DFT results

Q: What does revPBE give for vanadium aluminum carbide MAX phase (No. 194)?
A: The C33 is 312 GPa, the C44 is 144 GPa and the C66 is 129 GPa.

Task: estimate the r2SCAN+D4 result for olivine cobalt orthosilicate.
Answer: C33 307 GPa, C44 61.6 GPa and C66 49.6 GPa

In experiments on CdSe (P63mc), the C33 is 84.3 GPa, the C44 is 13.17 GPa (single crystal, 298 K) and the C66 is 14.4 GPa (wurtzite, single crystal).
Q: What does optB88-vdW give for hexagonal cadmium selenide?
A: The C33 is 75.8 GPa, the C44 is 11.2 GPa and the C66 is 12.4 GPa.

Task: estimate the vdW-DF2 result for skutterudite Os₄CeP₁₂.
Answer: C33 273 GPa, C44 102 GPa and C66 102 GPa

Q: What does BEEF-vdW give for BeAl2O4 (Pnma)?
A: The C33 is 491 GPa, the C44 is 135 GPa and the C66 is 132 GPa.

Task: estimate the revPBE+D3 result for Mg10Si3O14(OH)4 (Pnn2).
Answer: C33 276 GPa, C44 90.3 GPa and C66 90.3 GPa

In the lab, Tl3AsSe3 (R3m) shows a C33 of 37.2 GPa (acoustic velocity) and a C44 of 8.15 GPa (acoustic velocity).
Task: estimate the RPBE result for thallium arsenic selenide (Tl₃AsSe₃) (No. 160) (remark: it relaxed far from the starting structure).
Answer: C33 1.7 GPa, C44 0.6 GPa and C66 1.8 GPa

Experiment gives InSb (F-43m) a C44 of 30.2 GPa (cubic, single crystal, 298 K).
Q: What does revPBE give for zinc-blende InSb (F-43m)?
A: The C33 is 50.7 GPa, the C44 is 24.7 GPa and the C66 is 24.7 GPa.